Calculated properties

crystal & space group & case & method & result & measured \\
\hline
ordered GaAs$_{0.75}$P$_{0.25}$ & No. 215 & - & HSE06 hybrid DFT & computed smallest direct gap 1.364 eV & GaAs0.75P0.25 (alloy, F-43m): band gap 1.72 eV (film, photoluminescence) \\
Ag$_2$CdHgAs$_2$S$_6$ & No. 1 & - & r²SCAN+D3(BJ) & computed band gap 1.65 eV & - \\
t-HfO$_2$ & - & - & DFT (PBEsol) & energy relative to the Pca21 structure 25.02 meV/atom & - \\
CoAl$_3$ & No. 123 & +2.4% equibiaxial strain in (001) & r2SCAN meta-GGA & volume 14.0 Å³ per atom & - \\
FeRhPtAl & No. 47 & - & DFT (PBEsol) & volume 13.5 Å³ per atom & - \\
Ni & No. 225 & - & DFT (PBE) & elastic constant C11 269.3 GPa; elastic constant C12 153.8 GPa; elastic constant C44 128.2 GPa; Poisson's ratio (Hill average) 0.292; longitudinal speed of sound in a polycrystal 5.990 km/s; transverse speed of sound in a polycrystal 3.248 km/s & C11 248.1 GPa (fcc, 298 K), C12 150 GPa (fcc, single crystal, 300 K), C44 124 GPa (fcc, single crystal), Poisson's ratio 0.31 (fcc, 298 K), longitudinal speed of sound 6.04 km/s (polycrystal, 295 K), transverse speed of sound 2.96 km/s (293 K, isotropic solid) \\
HfS2 & - & sheet & HSEsol & electron affinity 4.97 eV & - \\
K2SnTe3 & Cmce & - & PBE+D3 & volume 36.7 Å³ per atom & volume 36.01 Å³/atom (170 K, diffraction) \\
ZrTiNb2N4 & R3m & +2% biaxial strain in the (0001) plane, other dimensions held & DFT (PBEsol) & density of states within about 0.2 eV of the Fermi level 0.408 states/eV per atom; energy relative to the unstrained cell 16.75 meV/atom; mean in-plane stress, positive in tension 12.43 GPa & - \\
FePtNi$_6$ & No. 123 & - & DFT (PBEsol) & density of states within about 0.2 eV of the Fermi level 1.253 states/eV per atom; spin polarisation near the Fermi level -62.20 %; largest spin moment on one atom 2.796 μB & - \\
MoGeSi & No. 107 & - & PET-OMat-S (machine-learned potential) & volume 14.4 Å³ per atom & - \\
ordered Zr$_{0.5}$Ti$_{0.5}$N & No. 166 & +1.6% equibiaxial strain in (0001) & revPBE & computed band gap 0.00 eV & - \\
ScTeCl & - & sheet, +3.6% uniaxial strain in its plane, at right angles to a shortest lattice vector, other dimensions held & DFT-LDA & lowest optical phonon at the zone centre (negative if imaginary) 27.12 cm⁻¹ & - \\
Ge$_2$Si$_5$C$_5$ & No. 8 & under +1.12% shear between [010] and [100] & GFN1-xTB (tight binding) & computed band gap 0.00 eV & - \\
zinc-blende GaN & No. 216 & - & DFT (PBE) & volume 11.9 Å³ per atom & GaN (P63mc): volume 11.52 Å³/atom (diffraction) \\
Pb$_2$SnTiO$_6$ & No. 38 & - & DFT (PBEsol) & mean electron mass 0.35 electron masses & - \\
WMo$_3$Se$_2$Te$_6$ & No. 8 & - & rev-vdW-DF2 & shortest distance from W to its first shell of neighbours 2.542 Å; longest distance from W to its first shell of neighbours 2.734 Å & - \\
SnReTe$_4$ & No. 156 & - & r²SCAN+rVV10 & energy of formation 0.13 eV per atom & - \\
VSn2S6 & P-3m1 & -1% uniaxial strain along [11-20] & DFT-LDA & computed band gap 0.00 eV & - \\
CdI2-type SnSe$_2$ & - & - & DFT-LDA & elastic constant C44 12.03 GPa & - \\
ordered PtSi$_{0.25}$Ge$_{0.75}$ & No. 6 & -1% equibiaxial strain in (010) & DFT (PBEsol) & volume 15.7 Å³ per atom & - \\
TlTcO$_4$ & No. 88 & - & SevenNet-0 (machine-learned potential) & elastic constant C44 5.95 GPa; Poisson's ratio (Hill average) 0.405; longitudinal speed of sound in a polycrystal 2.243 km/s; transverse speed of sound in a polycrystal 0.897 km/s; elastic Debye temperature 112.6 K & - \\
Mg2ZnO3 & P3m1 & +1.6% biaxial strain in the (0001) plane, other dimensions held & DFT-LDA & hole mass (harmonic mean over directions) 1.047 m_e; energy relative to the unstrained cell 5.573 meV/atom; mean in-plane stress, positive in tension 5.032 GPa & - \\
WZrS$_2$Te$_2$ & No. 187 & in the WMoS$_2$Te$_2$ lattice & HSEsol & computed band gap 0.00 eV & - \\